Experimentally, Mo (Im-3m) has a band gap of 0 eV (a metal, no gap). Within optB86b-vdW, Mo (Im-3m) is found to have a calculated bandgap of 0.00 eV.

NbSbO5 (Cmc21, orthorhombic) was studied in HSE06@PBE, where its calculated bandgap equals 4.23 eV.

Within PBEsol, LuS (P63/mmc, hexagonal) is found to have a calculated bandgap of 0.00 eV.

Within rSCAN, PdK2Br3Cl (Amm2, orthorhombic) is found to have a calculated bandgap of 1.43 eV.

Within PBEsol, a (100) film of NbSiAs (about 10 Å thick, with N for the outermost As) is found to have a calculated bandgap of 0.00 eV.

Experiment gives bulk Ni2B (I4/mcm) a band gap of 0 eV (metallic, no gap). a Ni2B(101) slab (I4/mcm, tetragonal) (4.8 Å film) was studied in r2SCAN, where its calculated bandgap equals 0.00 eV.

Within PBEsol, an AlInSc2N4(11-20) slab (R-3m, rhombohedral) (4.7 Å film) is found to have a calculated bandgap of 0.42 eV.

a Te8S(100) slab (C2, monoclinic) (3.7 Å film) was studied in HSE06@PBE, where its calculated bandgap equals 1.65 eV.

Within HSE03, the (100) surface of Ge3Si (P-4m2) (13.9 Å film, hydrogen-capped) is found to have a calculated bandgap of 1.33 eV.

Within r2SCAN, Ac (Fm-3m) is found to have a calculated bandgap of 0.00 eV.

In experiments on SnO (P4/nmm), the band gap is 0.7 eV. tetragonal SnO was studied in PBEsol, where its calculated bandgap equals 0.00 eV.

Within HSE06@PBE, ReAgO4 (I41/a, tetragonal) is found to have a calculated bandgap of 3.78 eV.